Calculated properties

| Formula | Symmetry | Case | Functional | V/N [A^3/atom] | experiment |
|---|---|---|---|---|---|
| SrCu<sub>3</sub>Si<sub>2</sub> | C2/m, monoclinic | - | r2SCAN | 17 | - |
| SnH<sub>6</sub>S<sub>2</sub>Cl<sub>6</sub> | P321, trigonal | - | r²SCAN+rVV10 | 18 | - |
| SrCuScTe<sub>3</sub> | Cmcm, orthorhombic | - | r²SCAN+rVV10 | 27 | - |
| tetragonal ZrOS | P4/nmm | - | r2SCAN | 14 | ZrOS (P213): volume 15.40 Å³/atom (diffraction) |
| gadolinium titanium tantalate (GdTiTaO<sub>6</sub>) | P312, trigonal | - | r2SCAN | 13 | - |
| CdAl4Sb4S | R3m | - | r2SCAN | 29 | - |
| Tb<sub>2</sub>InGe<sub>2</sub> | P4/mbm, tetragonal | - | r2SCAN | 23 | volume 22.50 Å³/atom (120 K, diffraction) |
| PtGeSe | Pca2<sub>1</sub>, orthorhombic | - | r2SCAN | 19 | volume 18.24 Å³/atom (diffraction) |
| YNi4P2 | P42/mnm | - | PBEsol | 12 | - |
| FePt<sub>2</sub> | I4/mmm, tetragonal | - | r2SCAN | 14 | - |
| Mn<sub>5</sub>Ga<sub>2</sub>Si | I4/mmm, tetragonal | - | r2SCAN | 13 | - |
| ScNbSi | Pnma, orthorhombic | - | r2SCAN | 18 | - |
| magnesium indium sulfide (MgIn<sub>2</sub>S<sub>4</sub>) | P4<sub>1</sub>22, tetragonal | - | r²SCAN+rVV10 | 22 | MgIn2S4 (Fd-3m): volume 21.80 Å³/atom (diffraction) |
| Ti3Mo2Si3 | Amm2 | no spin | r2SCAN | 15 | - |
| CuCdAlS<sub>3</sub> | Cm, monoclinic | - | HSE06 | 21 | - |
| Fe2Be | I4/mcm | - | r2SCAN | 10 | - |